Calculated properties

cubic Co3O4 was studied in BLYP, where its μ_spin(Co) equals 2.17 μ_B. Experiment gives it an ordered moment of 3.26 μB (spinel, for Co, 4.2 K, Co2+ on tetrahedral A sites).
CdTbCsSe3 (space group #63) was studied in rVV10, where its a-axis length equals 4.317 Å, its lattice parameter b equals 15.846 Å and its lattice constant c equals 11.237 Å. When CdTbCsSe3 (Cmcm) is measured, a = 4.261, b = 15.832, c = 11.11 Å (153 K, diffraction, on the paper's own axes).
Within vdW-DF-cx, rhodochrosite (MnCO3) (remark: in its own antiferromagnetic order) is found to have a net magnetic moment μ of 0.00 μB per atom.
β-FeSe (space group P4/nmm) was studied in PBE0, where its μ_spin(Fe) equals 3.35 μ_B.
Within r²SCANh, Zn2P2S6 (space group #12) is found to have a calculated direct gap E_g^dir of 3.59 eV.
VNa3B6O13 (space group #19) (at the r2SCAN geometry) was studied in r²SCANh, where its calculated direct gap E_g^dir equals 4.78 eV.
Within HSE06+D3, Cs2CrO4 (space group Pnma) is found to have an atomic volume of 20.6 A^3/atom. When it is measured, the volume is 20.71 Å³/atom (diffraction).
CuHg(SeO3)2 (space group P21/c) (on the r2SCAN structure) was studied in HISS, where its calculated E_gap equals 4.75 eV.
Within revPBE, MnP-type CrAs is found to have a μ_spin(Cr) of 2.45 μ_B and a μ_spin(As) of 0.08 μ_B. Experiment gives CrAs (Pnma) an ordered moment of 1.7 μB (MnP type, for Cr).
Within BLYP, GaMnNi2 (space group #225) is found to have a ΔH_f of -0.20 eV per atom. In experiments on it, the formation enthalpy is -119 kJ/mol (give or take 0.04, by high-temperature direct reaction calorimetry).
Within r²SCAN+D3, chalcopyrite ZnSiAs2 is found to have a ΔH_f of -0.27 eV per atom. Experimentally, it has a formation enthalpy of -92.9 kJ/mol, or -0.241 eV/atom.
Within r²SCAN+D3, Ba2EuSbO6 (space group Fm-3m) is found to have a net magnetic moment μ of 0.60 μB per atom.
CaAl2Si2O7(OH)2·H2O (space group Cmcm) was studied in BEEF-vdW, where its atomic volume equals 9.2 A^3/atom. Experiment gives it a volume of 8.90 Å³/atom (diffraction).
alpha-AlNa3F6 was studied in r²SCAN0, where its ε_s equals 6.0. As measured, it has a static permittivity of 8.13 (cryolite).
Within DFT-r2SCAN, skutterudite Os4LaSb12 is found to have a ΔH_f of -0.26 eV per atom.
Within PBE0, stibnite Sb2S3 (space group Pnma) is found to have a Debye temperature T_D of 181 K. As measured, it has a Debye temperature of 310 K (orthorhombic).
Within DFT-r2SCAN, La2Zr2O7 (space group Fd-3m) is found to have a ΔH_f of -3.80 eV per atom. As measured, it has a formation enthalpy of -4102 kJ/mol, or -3.865 eV/atom (powder, 298 K, high-temperature oxide melt drop solution calorimetry).
Within BLYP, KGaSnSe4 (space group I222) is found to have a calculated E_gap of 1.61 eV. In the lab, KGaSnSe4 (γ, cubic, Pa-3) shows a band gap of 2.1 eV.
Within revPBE, Rb2TeI6 (space group Fm-3m) is found to have a ΔH_f of -0.77 eV per atom.
CdSiP2 (space group I-42d) (on the r2SCAN structure) was studied in AFQMC (remark: in a supercell of 8 atoms, carried to the infinite crystal by the RPA), where its atomic volume equals 21.0 A^3/atom.
Within vdW-DF-cx, Magnéli phase V4O7 is found to have an a-axis length of 5.491 Å, a lattice parameter b of 6.738 Å, a lattice constant c of 6.987 Å, a lattice angle α of 64.42 deg, an angle between the a and c axes of 70.67 deg and an angle between the a and b axes of 75.18 deg. In experiments on it, a = 5.504 Å (four-circle X-ray diffraction, on the paper's own axes).
KAl3(SO4)2(OH)6 (space group R-3m) was studied in r²SCANh, where its elastic constant C33 equals 70.1 GPa, its elastic constant C44 equals 44.8 GPa and its elastic constant C66 equals 72.4 GPa.
Within PBE0, zinc-blende AlAs (space group F-43m) is found to have a calculated E_gap of 2.75 eV. In the lab, it shows a band gap of 2.17 eV (298 K).
Fe2B2O5 (space group #2) was studied in revTPSS (remark: in its own antiferromagnetic order), where its net magnetic moment μ equals 0.00 μB per atom.